First-principles data

| formula | space group | system | theory | remark | calculated E_g [eV] | observed |
|---|---|---|---|---|---|---|
| CrBr3 | R-3, #148 | - | SCAN | - | 2.34 | optical gap 1.68 eV (4.2 K, optical absorption) |
| VTa2C3 | - | film with its surfaces parallel to the (001) planes, ~14 Å slab cut parallel to {110} of the cubic parent structure, with Mo occupying the outermost Ta sites | optB88-vdW | - | 0.00 | - |
| ordered YIn0.5Ga1.5N3 | P31m, #157 | - | DFT-PBEsol | - | 0.96 | - |
| NiSi | - | (001) film, about 11 Å thick, with Pd for the outermost Ni | optB88-vdW | - | 0.00 | - |
| InSbSeTe2 | R3m, #160 | atomically thin sheet, 3-layer-thick film | hybrid DFT (HSE06) | - | 0.66 | - |
| PbTiCl6 | R3 | sheet, 2 layers | HSE03 | doubtful: the cells may differ in a second way, such as a distortion that only some of them made, so their differences needn't come from the stated change | 2.85 | - |
| AlIn2N3 | - | film with its surfaces parallel to the (100) planes, slab thickness of about 10 Å, indexed in the ordered cell, In atoms nearest the surface replaced with Sc | DFT-PBE | - | 1.40 | - |
| hexagonal CdSe(11-20) | - | 4.3 Å slab | PBEsol+D3(BJ) | - | 2.34 | bulk CdSe (P63mc): band gap 1.74 eV (300 K) |
| PbO | P4/nmm, #129 | atomically thin sheet, 1L nanosheet | DFT (LDA) | - | 2.56 | PbO (P4/nmm): band gap 1.94 eV (an indirect gap, at 300 K, by optical absorption, on a single crystal) |
| Hf2InTlO6 | Amm2, #38 | - | PBE0@PBE | - | 4.52 | - |
| InSe | P-1 | - | HSEsol | - | 1.58 | InSe (hexagonal): band gap 1.32 eV (30 K) |
| AuBr | P42/ncm | - | hybrid DFT (HSE06) | - | 2.52 | - |
| ordered Mg0.75Cd0.25 | - | film with its surfaces parallel to the (0001) planes, roughly 10 Å in thickness, outermost Cd sites occupied by Pd | WC | - | 0.00 | - |
| ZrSnSSe3 | Cm | - | HSE06@PBE | - | 1.07 | - |
| SnHfO4(010) | P21/m, #11 | 6.9 Å slab | revPBE | - | 2.87 | - |
| WCs2Cl6 | - | film with its surfaces parallel to the (110) planes, roughly 7 Å in thickness, outermost Cl sites occupied by Br | hybrid DFT (HSE06) | - | 0.47 | - |
| L12 Zn3Nb(111) | - | 9.1 Å slab | DFT-PBEsol | - | 0.00 | - |
| NiZrSi2(100) | Pmn21, #31 | 3.9 Å slab | DFT-PBE | - | 0.00 | - |
| Sn2H | - | atomically thin sheet | DFT-PBEsol | - | 0.43 | - |
| HgZn2Mg3O6 | C2, #5 | - | hybrid DFT (HSE06) | - | 2.50 | - |
| TaW2ZrSe5S3 | Pm | - | r2SCAN+D3(BJ) | - | 0.00 | - |
| Ni(111) | - | 14.0 Å slab | DFT-PBEsol | - | 0.00 | bulk Ni (Fm-3m): band gap 0 eV (a metal, no gap) |
| AlScLuN3(010) | Imm2, #44 | 6.8 Å slab | DFT-PBE | - | 0.69 | - |
| NaLiAl2S4 | P3m1 | (11-20) surface, 7.7 Å film | DFT-PBE | - | 2.42 | - |
| ordered Si2.5Ge0.5C2 | I-4, #82 | - | hybrid DFT (HSE06) | - | 1.61 | - |
| Ca2SbBr | P-6m2 | (11-20) surface, 10.6 Å film | AM05 | - | 1.32 | - |
| ordered Bi2Se0.5S2.5 | Pm, #6 | atomically thin sheet, 3-layer-thick film | revPBE+D3 | - | 0.50 | - |
| orthorhombic CsPbBr3 | Pnma | (010) surface, 9.3 Å film | DFT-PBE | - | 3.27 | - |
| AlN | F-43m | (110) surface, 9.3 Å film | HSE03 | - | 3.54 | bulk AlN (zincblende, F-43m): band gap 5.4 eV (0 K) |
| BiSbTe3 | R3m, #160 | atomically thin sheet, 2-layer-thick film | HSE06@PBE | - | 0.69 | - |
| YSc3O6 | R3 | - | DFT-PBEsol | - | 4.25 | - |
| Nb8CN5 | C222, #21 | - | DFT (LDA) | - | 0.00 | - |